DFT results

Ti2ZnN (P63/mmc, No. 194) by SevenNet-0 (machine-learned potential) → cell volume per atom 13.0 A^3/atom
CdZn5S6 (R3, No. 146), ε_[11-20] = +4.5%, uniaxial by DFT-r2SCAN → cell volume per atom 20.8 A^3/atom
Hf2TiRu (P4/mmm), +0.75% biaxial strain in the (001) plane by OFR2 → cell volume per atom 18.1 A^3/atom
Mg2TiGeO6 (C2/m, No. 12) by DFT-PBEsol → cell volume per atom 9.4 A^3/atom
rutile stannic oxide, ε_[110] = +1.6%, uniaxial by PET-MAD-S 1.6 (machine-learned potential) → cell volume per atom 12.2 A^3/atom; vs experiment: unstrained SnO2 (P42/mnm): volume 11.92 Å³/atom (diffraction)
Co2Pt4Ni3 (C2/m) by DFT-r2SCAN → cell volume per atom 13.1 A^3/atom
TaNb5C6 (R32) by DFT-PBEsol → cell volume per atom 12.9 A^3/atom
C4H7I2NS2 (Cc, No. 9), at a pressure of 10 GPa by MACE-MPA-0+D3(BJ) (machine-learned potential) → cell volume per atom 11.1 A^3/atom; vs experiment: C4H7I2NS2 (Cc) at ambient pressure: volume 15.58 Å³/atom (293 K, diffraction)
MoAl5 (R32, No. 155) by EAM (force field) (remark: doubtful: it relaxed to a cell whose proportions differ from the given one's by over 8%) → cell volume per atom 17.2 A^3/atom; vs experiment: MoAl5 (R-3c): volume 15.47 Å³/atom (diffraction)
bismuth oxytelluride (I4/mmm, No. 139) by DFT-r2SCAN → cell volume per atom 20.4 A^3/atom
Ga4Al4TeSe7 (P3m1), +0.75% biaxial strain in the (0001) plane by rev-vdW-DF2 → cell volume per atom 26.0 A^3/atom
4H-zinc sulphide, under biaxial strain of +1% in the (11-20) plane by Stillinger-Weber (force field) → cell volume per atom 19.9 A^3/atom; vs experiment: unstrained ZnS (4-layer polytype, P63mc): volume 19.81 Å³/atom (diffraction)